Computed values

1. CuAl₅S₈ thiospinel: the RPA on the bulk modulus (on r2SCAN's orbitals) bulk modulus by the RPA 97.8 GPa
2. zincblende gallium(III) antimonide [F4̄3m]: the RPA on the bulk modulus (on r2SCAN's orbitals) bulk modulus by the RPA 57.3 GPa [expt.: bulk modulus 56.1 GPa (4-coordinated)]
3. orthorhombic magnesium silicon nitride: the RPA on the bulk modulus (on r2SCAN's orbitals) bulk modulus by the RPA 185 GPa [expt.: bulk modulus 184 GPa (powder)]
4. lanthanum tetraboride (LaB₄) [P4/mbm]: the RPA on the bulk modulus (on r2SCAN's orbitals) bulk modulus by the RPA 177 GPa
5. ScNiSi [Pnma]: the RPA on the bulk modulus (on r2SCAN's orbitals) bulk modulus by the RPA 135 GPa
6. Ca₃ZnO [Pm3̄m]: the RPA on the bulk modulus (on r2SCAN's orbitals) bulk modulus by the RPA 50.6 GPa
7. Zr₄ZnO₂ [Cmcm]: the RPA on the bulk modulus (on r2SCAN's orbitals) bulk modulus by the RPA 161 GPa
8. ordered ZnSn₀.₅Si₀.₅As₂ [I4̄]: the RPA on the bulk modulus (on r2SCAN's orbitals) bulk modulus by the RPA 73.1 GPa
9. Ba2O(SO4) [C2/m]: the RPA on the bulk modulus (on r2SCAN's orbitals) bulk modulus by the RPA 38.6 GPa
10. ordered CuIn₀.₅Al₀.₅SeS [P1]: the RPA on the bulk modulus (on r2SCAN's orbitals) bulk modulus by the RPA 75.5 GPa
11. AgGaTeSe [I2₁2₁2₁]: the RPA on the bulk modulus (on r2SCAN's orbitals) bulk modulus by the RPA 52.9 GPa
12. cubic strontium titanium trioxide [Pm3̄m]: the RPA on the bulk modulus (on r2SCAN's orbitals) bulk modulus by the RPA 189 GPa [expt.: bulk modulus 173.3 GPa (cubic perovskite)]
13. AcAgBi₂ [P4/nmm]: the RPA on the bulk modulus (on r2SCAN's orbitals) bulk modulus by the RPA 57.8 GPa
14. Zr₆PdZn [I4/mmm]: the RPA on the bulk modulus (on r2SCAN's orbitals) bulk modulus by the RPA 110.5 GPa
15. Fe₃Al₂Si₃ [P1̄]: the RPA on the bulk modulus (on r2SCAN's orbitals) bulk modulus by the RPA 165.6 GPa [expt.: bulk modulus 152 GPa (polycrystal, 98% dense, ultrasonic sound velocities)]
16. silver gallium ditelluride (AgGaTe₂) [I4̄2d]: the RPA on the bulk modulus (on r2SCAN's orbitals) bulk modulus by the RPA 50.2 GPa [expt.: bulk modulus 35.7 GPa (chalcopyrite)]
17. TaTc [Pm3̄m]: the RPA on the bulk modulus (on r2SCAN's orbitals) bulk modulus by the RPA 272 GPa
18. CuAlSnSe₄ [I4̄]: the RPA on the bulk modulus (on r2SCAN's orbitals) bulk modulus by the RPA 42.3 GPa
19. La₂MgNiO₆ [R3̄]: the RPA on the bulk modulus (on r2SCAN's orbitals) bulk modulus by the RPA 167.8 GPa
20. Zr₄BN₃ [P6₃/mmc]: the RPA on the bulk modulus (on r2SCAN's orbitals) bulk modulus by the RPA 233 GPa
21. zincblende gallium monophosphide: the RPA on the bulk modulus (on r2SCAN's orbitals) bulk modulus by the RPA 91.2 GPa [expt.: bulk modulus 88.7 GPa (zincblende)]
22. Ti₃MoB₄ [Pm]: the RPA on the bulk modulus (on r2SCAN's orbitals) bulk modulus by the RPA 240 GPa
23. Ge₃Te₂S [P3̄m1]: the RPA on the bulk modulus (on r2SCAN's orbitals) bulk modulus by the RPA 59 GPa
24. Ra₅Bi₂O₂ [P4/mmm]: the RPA on the bulk modulus (on r2SCAN's orbitals) bulk modulus by the RPA 36.8 GPa
25. Ti2InC [P63/mmc]: the RPA on the bulk modulus (on r2SCAN's orbitals) bulk modulus by the RPA 134 GPa [expt.: bulk modulus 148 GPa (MAX phase)]
26. BaY₂O₂ [I4/mmm]: the RPA on the bulk modulus (on r2SCAN's orbitals) bulk modulus by the RPA 39.1 GPa
27. Zr3AlO [Cmcm]: the RPA on the bulk modulus (on r2SCAN's orbitals) bulk modulus by the RPA 147 GPa
28. Ti₅CO₂N₂ [C2/m]: the RPA on the bulk modulus (on r2SCAN's orbitals) bulk modulus by the RPA 250 GPa
29. ordered MgSe₀.₈S₀.₂ [R3̄m]: the RPA on the bulk modulus (on r2SCAN's orbitals) bulk modulus by the RPA 71.5 GPa
30. La₂Ni₄AlSi₃ [P4mm]: the RPA on the bulk modulus (on r2SCAN's orbitals) bulk modulus by the RPA 116 GPa
31. rock-salt YN [Fm-3m]: the RPA on the bulk modulus (on r2SCAN's orbitals) bulk modulus by the RPA 167 GPa
32. BaAl2C2 [P-3m1]: the RPA on the bulk modulus (on r2SCAN's orbitals) bulk modulus by the RPA 108 GPa